First-principles data

With r²SCAN+U, we obtain for VGa2O4 (No. 74) a bulk modulus of 200 GPa.
With DFT (r2SCAN), we obtain for the (121) surface of MgPd4H4 (I4/m) (another cut) an E_surf of 0.88 J/m^2.
With hybrid DFT (HSE06), we obtain for BiScSe3 (Pnma) a theoretical E_g of 1.65 eV.
Calculations on monoclinic NbSmO4 with hybrid DFT (HSE06) (remark: 4f levels left out) yield a theoretical E_g of 5.25 eV. In experiments on it, the band gap is 4.95 eV (monoclinic fergusonite, powder, UV-vis diffuse reflectance).
Calculations on the (10-1) face of Zr5MgN6 (No. 12) with DFT (r2SCAN) yield a work function of 1.96 eV.
With DFT (HSE06), we obtain for VMnO4 (No. 74) a HSE06 generalized Kohn–Sham gap underlying the G₀W₀ calculation of 2.79 eV.
With DFT (HSE06), we obtain for perovskite VMnO3 a HSE06 generalized Kohn–Sham gap underlying the G₀W₀ calculation of 1.52 eV.
Calculations on ZrPbO4 (No. 13) with an optimally tuned hybrid (PBE-based, with a spin-orbit correction) yield a theoretical smallest vertical gap minus fundamental gap at the optimally tuned hybrid level of 0.16 eV.
Calculations on CuP4S3Br (P-1) with r²SCAN+rVV10 yield a total magnetic moment per atom of 0.00 μB/atom.
Calculations on magnetoplumbite-type Cr9Ga3SrO19 with r²SCAN+U yield a total magnetic moment per atom of 0.00 μB/atom.
With r²SCAN+DMFT at 600 K with a fixed double counting, we obtain for Rh5CaP3 (No. 63) a percentage of magnetic-ion-derived states at the poorer edge of the DMFT gap E_g, reported as 0 if E_g is zero or set by a wide band of 0.00 %.
Calculations on CoMn3Pr2Ge4 (No. 115) with DFT (r2SCAN) (remark: 4f moments left out) yield a total magnetic moment per atom of 0.45 μB/atom.
With hybrid DFT (HSE06), we obtain for kesterite-type ZnCu2SiTe4 a theoretical smallest direct gap of 1.44 eV. In experiments on ZnCu2SiTe4 (stannite, I-42m), the band gap is 1.47 eV (300 K, direct).
Calculations on Cl (No. 64) with rev-vdW-DF2 yield a mass per unit volume of 2.28 g cm⁻³ and a decomposition energy ΔE_d (compound minus competing phases) of -205 meV/atom. In the lab, Cl (Cmce) shows a density of 2.09 g/cm³ (orthorhombic).
Calculations on the (101) surface of Li2Sc(HPO4)(PO4) (P21) with DFT (r2SCAN) yield an E_surf of 0.73 J/m^2.
Calculations on GaMg (No. 88) with DFT-PBEsol yield a mass per unit volume of 4.12 g cm⁻³, a decomposition energy ΔE_d (compound minus competing phases) of -20 meV/atom and an electronic density of states at the Fermi level N(E_F) of 0.34 per eV per atom.
With DFT (r2SCAN), we obtain for AlSrIO6 (No. 149) a total magnetic moment per atom of 0.00 μB/atom.
Calculations on MnZr5 (No. 65) with DFT (r2SCAN) yield a gravimetric H2 uptake in the first step of 0.89 %.
Calculations on ZrTi2S (Cmcm) with DFT (r2SCAN) yield a bulk modulus of 145 GPa.
Calculations on SnPbS2 (No. 26) with AFQMC on cohesion (with the RPA's size correction) yield a cohesive energy from auxiliary-field quantum Monte Carlo of 3.769 eV atom⁻¹ and a fraction of the cohesive energy due to electron correlation of 53 %.
With DFT (r2SCAN), we obtain for Ta2O5 (No. 5) a mean atomic volume of 11.2 Å3/atom. As measured, Ta2O5 (Pmmm) has a volume of 12.73 Å³/atom (diffraction).
With DFT (r2SCAN), we obtain for Ni2Zn3Si (Fd-3m) a bulk modulus of 153 GPa.
Calculations on double perovskite WMnBa2O6 (No. 225) with DFT (r2SCAN) yield a mass per unit volume of 7.33 g cm⁻³, a decomposition energy ΔE_d (compound minus competing phases) of -51 meV/atom and a cohesive energy of 6.03 eV atom⁻¹.
With G0W0 with spin-orbit coupling, we obtain for Tl3SiTe3 (No. 2) a theoretical E_g of 1.51 eV.